DFT results

[r²SCAN+D3(BJ)-ATM] Ag4Br5Na [I4/mmm]: calculated VBM–CBM gap = 1.49 eV
[r²SCAN0] Al5As2Sb3 [Imm2]: calculated VBM–CBM gap = 2.39 eV
[SCAN] AuPdTi [I4mm], -1% biaxial strain parallel to (110): calculated VBM–CBM gap = 0.00 eV
[revM11] MgSe [Cmc2_1]: calculated VBM–CBM gap = 8.32 eV; vs observed: MgSe (zinc blende, F-43m): band gap = 4.05 eV (300 K)
[hybrid DFT (HSE06)] AuPt [Pmmn]: calculated VBM–CBM gap = 0.00 eV; vs observed: Au0.5Pt0.5 (alloy): band gap = 0 eV (metallic, no gap)
[LC-ωPBE] As2BaCa [P-6m2]: calculated VBM–CBM gap = 4.89 eV
[HSE03] CaRhP [P63/mmc], on the lattice of CaAuP: calculated VBM–CBM gap = 0.00 eV
[hybrid DFT (HSE06)] PdNiSi2 [Pmn21], on the lattice of CoNiSi2: calculated VBM–CBM gap = 0.00 eV
[GFN1-xTB (tight binding)] Se2Zr [R-3m], pressure: 2 GPa (remark: doubtful: it relaxed to a cell whose proportions differ from the given one's by over 8%): calculated VBM–CBM gap = 0.00 eV; vs observed: Se2Zr (P-3m1) at ambient pressure: band gap = 1.18 eV
[DD-PBE0] AlIn2N6Sc3 [P2/m]: calculated VBM–CBM gap = 1.65 eV
[hybrid DFT (HSE06)] BaLa2Au [P4mm]: calculated VBM–CBM gap = 0.00 eV
[hybrid DFT (HSE06)] Ag2GeMgSSe3 [Cm], in the unit cell of MgAg2SiSSe3: calculated VBM–CBM gap = 1.38 eV
[evGW@r²SCAN] Co2MgO6Sr3 [C2] (remark: not the ground state): calculated VBM–CBM gap = 2.59 eV
[vdW-DF-C09] Ag2AlF6Li [Fm-3m]: calculated VBM–CBM gap = 2.06 eV
[DFT-PBEsol] H2HfTe [R3m]: calculated VBM–CBM gap = 0.21 eV
[DFT (LDA)] GeSiSn2 [P3m1]: calculated VBM–CBM gap = 0.00 eV
[AM05] BeAl2SiN4 [I-42m]: calculated VBM–CBM gap = 3.30 eV
[optB88-vdW] Cu4PdSr [P-6m2]: calculated VBM–CBM gap = 0.00 eV
[r²SCANh] CaO2 [C2/c], -1.5% biaxial strain parallel to (001): calculated VBM–CBM gap = 4.68 eV
[DFT (r2SCAN)] CuFe2MnNi6Pt2 [I4mm]: calculated VBM–CBM gap = 0.00 eV
[DFT-PBEsol] CdS3SeZn3 [P3m1]: calculated VBM–CBM gap = 1.32 eV
[DFT-PBEsol] BiIn2O6Sb [Pmn2_1]: calculated VBM–CBM gap = 1.99 eV
[DFT (r2SCAN)] B2CoLaNi [I-4m2]: calculated VBM–CBM gap = 0.00 eV
[DD-PBE0] O9Se4 [R-3], -2% biaxial strain parallel to (0001): calculated VBM–CBM gap = 3.24 eV
[r²SCAN+D3(BJ)] Mo3Se4Te4W [P3m1]: calculated VBM–CBM gap = 0.50 eV
[GW (G₀W₀@r²SCAN)] CsIO3 [Pmn2_1]: calculated VBM–CBM gap = 4.49 eV; vs observed: CsIO3 (R3m): band gap = 4.2 eV (powder)
[HSE06+D3] AlHgIS [P3m1]: calculated VBM–CBM gap = 1.50 eV
[hybrid DFT (HSE06)] AgAuPd2Sn [P3m1]: calculated VBM–CBM gap = 0.00 eV
[hybrid DFT (HSE06)] Sr2CdO3 [Imm2], +1.6% biaxial strain in the (001) plane: calculated VBM–CBM gap = 2.73 eV
[GW (G₀W₀@r²SCAN)] CaPtAs2O8 [C2/m]: calculated VBM–CBM gap = 3.69 eV
[AM05] LiO4RbW [I-4]: calculated VBM–CBM gap = 5.16 eV
[hybrid DFT (HSE06)] SnSi3C6 [Cm], at 10 GPa: calculated VBM–CBM gap = 0.00 eV